Computed values

## Co6AlB6 [Cmmm]
r2SCAN results
average volume per atom: 8 A^3/atom

## Sr2ScRuO6 [P21/c]
r2SCAN results
average volume per atom: 13 A^3/atom

## RbGd2F7 [Fd-3m]
PBE results
net spin moment: 0.0 μB per atom

## Hf9Ta3Re2 [P63/mmc]
r2SCAN results
net spin moment: 0.0 μB per atom

## Ti3Fe5Si2 [P4/mbm]
r2SCAN results
ΔH_f: -0.3 eV per atom

## MgFe3As2 [P4mm]
r2SCAN results
net spin moment: 0.0 μB per atom

## RbAuF4 [I4/mcm]
r²SCAN+rVV10 results
density: 5.45 g/cm^3
cohesive energy: 3.33 eV per atom
experiment: density = 5.25 g/cm³ (KBrF4 type, powder, X-ray density)

## Ag3FeCl6 [P-31m]
r²SCAN+rVV10 results
net spin moment: 0.0 μB per atom

## CoFeF6 [P21/c]
HSE06 results
calculated E_gap: 4.0 eV

## CoFe2S4 [Fd-3m]
PBE results
ΔH_f: -0.4 eV per atom

## BaB2O4 [P212121], start: r²SCAN
G0W0@r²SCAN results
G0W0-corrected r2SCAN minimum direct band gap: 8.23 eV
G₀W₀/r²SCAN gap difference E_g(direct) − E_g(fundamental): 0.12 eV

## ScCr(BO3)2 [R-3]
r²SCAN+U results
remark: the magnetic order is undecided
highest magnetic moment on any atom: 2.48 μ_B
J_s: 0.37 T
min(E_non-FM) − E_FM: 0.0 meV per magnetic atom

## V4WGaC4 [P-6m2]
r2SCAN results
modulus of elasticity in shear: 193 GPa
Young's modulus E: 463 GPa

## Rb2Ag7 [P-3m1]
r2SCAN results
average volume per atom: 24 A^3/atom

## Sr2CoReO6 [I4/m]
PBE results
average volume per atom: 12 A^3/atom
experiment: volume = 12.30 Å³/atom (diffraction)

## Rb2ZrO3 [Cmc21]
r2SCAN results
net spin moment: 0.0 μB per atom

## CsNaZrS3 [Cmcm]
r²SCAN+rVV10 results
net spin moment: 0.0 μB per atom

## LiCrSiO4 [Imma], element: Li
r²SCAN+U results
hull distance of the fully Li-depleted structure: 305 meV/atom

## Na3Rh7B6 [F222]
r2SCAN results
calculated E_gap: 0.0 eV

## SmIrIn5 [P4/mmm]
r2SCAN results
average volume per atom: 23 A^3/atom

## LiBeSb [P63mc]
r²SCAN+rVV10 results
net spin moment: 0.0 μB per atom

## LiFeMoO4Cl [P21/m]
r2SCAN results
net spin moment: 0.0 μB per atom

## NaBeAs [P63/mmc]
HSEsol results
average volume per atom: 18 A^3/atom
experiment: volume = 18.85 Å³/atom (diffraction)

## spinel MgTi2S4 [Fd-3m]
PBE results
modulus of elasticity in shear: 24 GPa
Young's modulus E: 66 GPa